Simulation summary

With PBE+D3(BJ), we obtain for Sn3CuO4 (P4mm) a unit cell dimension a of 5.411 Å, a lattice constant c of 4.636 Å, a D_calc of 5.918 g/cc, an average nearest-neighbour interatomic distance of 2.065 Å, a distance from copper to the closest atom in its first coordination shell of 1.961 Å and a largest Cu–ligand distance in the first coordination shell of 1.961 Å.
Calculations on Co3Pt2Ni3 (P-4m2) (+1.6% biaxial strain in the (001) plane) with LDA yield a unit cell dimension a of 3.627 Å, a lattice constant c of 6.992 Å, a D_calc of 13.41 g/cc, an average nearest-neighbour interatomic distance of 2.514 Å, a distance from cobalt to the closest atom in its first coordination shell of 2.508 Å and a largest Co–ligand distance in the first coordination shell of 2.565 Å.
Calculations on tetragonal SrHfO3 with PBE yield a unit cell dimension a of 5.779 Å, a lattice constant c of 8.325 Å, a D_calc of 7.504 g/cc, an average nearest-neighbour interatomic distance of 2.194 Å, a distance from oxygen to the closest atom in its first coordination shell of 2.081 Å and a largest O–ligand distance in the first coordination shell of 2.087 Å. In the lab, SrHfO3 (orthorhombic perovskite, Pnma) shows a density of 7.6 g/cm³.
With PBE, we obtain for Ti8Al4CN3 (P2/m) a unit cell dimension a of 5.222 Å, a lattice constant b of 3.015 Å, a lattice constant c of 13.66 Å, a D_calc of 4.207 g/cc, an average nearest-neighbour interatomic distance of 2.277 Å and a β (conventional cell) of 90.01 degrees.
With PBE, we obtain for Ir2PtNiSi4 (Pm) (-2.4% biaxial strain in the (100) plane) a unit cell dimension a of 5.480 Å, a lattice constant b of 3.435 Å, a lattice constant c of 5.904 Å, a D_calc of 11.21 g/cc, an average nearest-neighbour interatomic distance of 2.374 Å and a distance from iridium to the closest atom in its first coordination shell of 2.363 Å.
With PBEsol, we obtain for TaNb3N4 (Pmm2) (+1.5% biaxial strain in the (001) plane) a unit cell dimension a of 2.977 Å, a lattice constant b of 5.809 Å, a lattice constant c of 5.031 Å, a D_calc of 9.845 g/cc, an average nearest-neighbour interatomic distance of 2.220 Å and a distance from tantalum to the closest atom in its first coordination shell of 2.211 Å.
With PBEsol, we obtain for Cu2O (Pn-3m) (at 3 GPa) a unit cell dimension a of 4.201 Å, a D_calc of 6.408 g/cc, an average nearest-neighbour interatomic distance of 1.819 Å, a distance from copper to the closest atom in its first coordination shell of 1.819 Å, a largest Cu–ligand distance in the first coordination shell of 1.819 Å and a (V − V_0)/V_0 of -2.164 %. In experiments on Cu2O (Pn-3m) at ambient pressure, the density is 6 g/cm³ (293 to 298 K). In experiments on Cu2O (cubic, Pn-3m) at ambient pressure, a = 4.27 Å (300 K).
With PBEsol, we obtain for Ga7N4P3 (R3m) (+1% uniaxial strain along [0001]) a unit cell dimension a of 3.450 Å, a lattice constant c of 60.67 Å, a D_calc of 5.073 g/cc, an average nearest-neighbour interatomic distance of 2.065 Å, a distance from phosphorus to the closest atom in its first coordination shell of 2.238 Å and a largest P–ligand distance in the first coordination shell of 2.370 Å.
With PBEsol, we obtain for InGa2Sb2Bi (P3m1) a unit cell dimension a of 4.471 Å, a lattice constant c of 10.96 Å, a D_calc of 6.187 g/cc and an average nearest-neighbour interatomic distance of 2.688 Å.
With PBE, we obtain for Li3Bi (P63/mmc) a unit cell dimension a of 4.789 Å, a lattice constant c of 8.510 Å, a D_calc of 4.515 g/cc, an average nearest-neighbour interatomic distance of 2.764 Å, a distance from lithium to the closest atom in its first coordination shell of 2.763 Å and a largest Li–ligand distance in the first coordination shell of 3.142 Å. Measurements on Li3Bi (cubic, Fm-3m) find a density of 4.98 g/cm³.
Calculations on SrZn2Sb2 (P-3m1) (at 2 GPa) with PBEsol yield a unit cell dimension a of 4.432 Å, a lattice constant c of 7.484 Å, a D_calc of 6.025 g/cc, an average nearest-neighbour interatomic distance of 2.778 Å, a distance from strontium to the closest atom in its first coordination shell of 3.251 Å and a largest Sr–ligand distance in the first coordination shell of 3.251 Å. When SrZn2Sb2 (P-3m1) at ambient pressure is measured, a = 4.503, c = 7.721 Å (polycrystal).
Calculations on SrCaTi2O6 (I-42m) (at 6 GPa) with PBEsol yield a unit cell dimension a of 5.336 Å, a lattice constant c of 7.741 Å, a D_calc of 4.813 g/cc, an average nearest-neighbour interatomic distance of 2.033 Å, a distance from oxygen to the closest atom in its first coordination shell of 1.927 Å and a largest O–ligand distance in the first coordination shell of 1.935 Å.
Calculations on colquiriite LiCaAlF6 (+0.75% biaxial strain in the (0001) plane) with PBEsol yield a unit cell dimension a of 5.041 Å, a lattice constant c of 9.563 Å, a D_calc of 2.967 g/cc, an average nearest-neighbour interatomic distance of 1.891 Å, a distance from lithium to the closest atom in its first coordination shell of 2.017 Å and a largest Li–ligand distance in the first coordination shell of 2.017 Å. When unstrained LiCaAlF6 (P-31c) is measured, a = 5, c = 9.65 Å (single crystal). When unstrained LiCaAlF6 (trigonal, P-31c) is measured, the density is 2.99 g/cm³ (300 K).
Calculations on Hf3Zr2N5 (Immm) (-2% biaxial strain in the (100) plane) with r²SCAN yield a unit cell dimension a of 3.256 Å, a lattice constant b of 4.452 Å, a lattice constant c of 15.75 Å, a D_calc of 11.46 g/cc, an average nearest-neighbour interatomic distance of 2.226 Å and a distance from nitrogen to the closest atom in its first coordination shell of 2.226 Å.
With PBE, we obtain for Hf2ZrO6 (Immm) a unit cell dimension a of 3.597 Å, a lattice constant b of 5.088 Å, a lattice constant c of 10.79 Å, a D_calc of 9.150 g/cc and an average nearest-neighbour interatomic distance of 2.197 Å.
With PBE, we obtain for BiSbO4 (P-4m2) (at 8 GPa) a unit cell dimension a of 3.629 Å, a lattice constant c of 5.681 Å, a D_calc of 8.762 g/cc, an average nearest-neighbour interatomic distance of 2.172 Å, a distance from antimony to the closest atom in its first coordination shell of 2.069 Å and a largest Sb–ligand distance in the first coordination shell of 2.069 Å.
Calculations on AgV3F10 (Fdd2) with PBE+U yield a unit cell dimension a of 13.24 Å, a lattice constant b of 16.11 Å and a lattice constant c of 7.757 Å.
With PBE, we obtain for NiSi (Pmmn) (+3.6% uniaxial strain along [010]) a unit cell dimension a of 2.936 Å, a lattice constant b of 3.390 Å, a lattice constant c of 4.714 Å, a D_calc of 6.143 g/cc, an average nearest-neighbour interatomic distance of 2.356 Å and a distance from silicon to the closest atom in its first coordination shell of 2.356 Å. In the lab, NiSi (Pmmn) shows a = 3.021 Å (synchrotron powder XRD, on the paper's own axes). In the lab, unstrained NiSi (Pnma) shows a density of 5.927 g/cm³ (X-ray).
Calculations on InGa7PAs7 (Cm) (+1% biaxial strain in the (001) plane) with PBE yield a unit cell dimension a of 28.02 Å, a lattice constant b of 4.111 Å, a lattice constant c of 7.021 Å, a D_calc of 4.927 g/cc, an average nearest-neighbour interatomic distance of 2.480 Å and a distance from phosphorus to the closest atom in its first coordination shell of 2.418 Å.
With r²SCAN, we obtain for BaTiO3 (I4/m) (+1% biaxial strain in the (001) plane) a unit cell dimension a of 12.73 Å, a lattice constant c of 3.819 Å, a D_calc of 5.008 g/cc, an average nearest-neighbour interatomic distance of 1.979 Å, a distance from oxygen to the closest atom in its first coordination shell of 1.808 Å and a largest O–ligand distance in the first coordination shell of 1.976 Å. Measurements on unstrained BaTiO3 (P4mm) find a density of 6 g/cm³ (300 K).
Calculations on Nb3CN2 (Pmmn) with PBE yield a unit cell dimension a of 3.139 Å, a lattice constant b of 4.429 Å, a lattice constant c of 9.473 Å, a D_calc of 8.038 g/cc, an average nearest-neighbour interatomic distance of 2.197 Å and a distance from carbon to the closest atom in its first coordination shell of 2.185 Å.
With PBEsol, we obtain for Ga (Cmce) (-2.4% biaxial strain in the (001) plane) a unit cell dimension a of 4.390 Å, a lattice constant b of 7.464 Å, a lattice constant c of 4.599 Å, a D_calc of 6.147 g/cc, an average nearest-neighbour interatomic distance of 2.460 Å and a distance from gallium to the closest atom in its first coordination shell of 2.460 Å. In experiments on Ga (A11, Cmce), a = 4.52 Å (293 K, on the paper's own axes). In experiments on unstrained Ga (orthorhombic, Cmce), the density is 5.904 g/cm³ (302.8 K, solid).
With PBE, we obtain for MoHfP2 (P-3m1) a unit cell dimension a of 3.316 Å, a lattice constant c of 6.758 Å, a D_calc of 8.678 g/cc, an average nearest-neighbour interatomic distance of 2.521 Å, a distance from molybdenum to the closest atom in its first coordination shell of 2.488 Å and a largest Mo–ligand distance in the first coordination shell of 2.488 Å.
Calculations on GaAl3O6 (R3) (+1.2% biaxial strain in the (0001) plane) with PBE yield a unit cell dimension a of 4.931 Å, a lattice constant c of 13.16 Å, a D_calc of 4.434 g/cc, an average nearest-neighbour interatomic distance of 1.901 Å, a distance from gallium to the closest atom in its first coordination shell of 1.942 Å and a largest Ga–ligand distance in the first coordination shell of 2.132 Å.